Computed values

We ran PBEsol on TaVO5 (space group P2/m) (+1% equibiaxial strain in (001)) and found that its volume is 16 Å³ per atom. Measurements on unstrained TaVO5 (Pnma) find a volume of 16.19 Å³/atom (diffraction).
We ran MACE-MPA-0 (machine-learned potential) on Ag2NbOsO6 (space group R-3) and found that its volume is 12 Å³ per atom.
When ordered Ta0.5Nb0.5Ga3 (space group P4/mmm) (-1.5% equibiaxial strain in (001)) is calculated with r²SCAN, the volume is 15 Å³ per atom.
We ran GFN1-xTB (tight binding) on anti-CdI2-type dititanium oxide (under 2 GPa) and found that its volume is 12 Å³ per atom.
When SnGe2O6 (space group C2) (ordering with C2 symmetry, 67% of pairs unlike) is calculated with rigid-ion Morse (force field), the volume is 18 Å³ per atom.
We ran EAM (force field) on CoPt2Ni (space group Cmmm) (-0.75% equibiaxial strain in (100)) (remark: not the ground state) and found that its volume is 13 Å³ per atom.
We ran PET-OMat-S (machine-learned potential) on LiScNi2O4 (space group P4/mmm) and found that its volume is 10 Å³ per atom.
When ordered InP0.6As0.4 (space group R3m) is calculated with GFN1-xTB (tight binding), the volume is 27 Å³ per atom.
We ran LDA on cubic barium zirconate (+1.6% equibiaxial strain in (110)) and found that its volume is 15 Å³ per atom. In experiments on unstrained BaZrO3 (Pm-3m), the volume is 14.73 Å³/atom (diffraction).
When TaFeGe (space group P-62m) (nonmagnetic calculation) is calculated with PBEsol, the volume is 14 Å³ per atom.
We ran MACE-MPA-0 (machine-learned potential) on CrTiCN (space group Pmmm) and found that its volume is 9 Å³ per atom.
When Cd3SSe2 (space group Immm) is calculated with PBE, the volume is 23 Å³ per atom.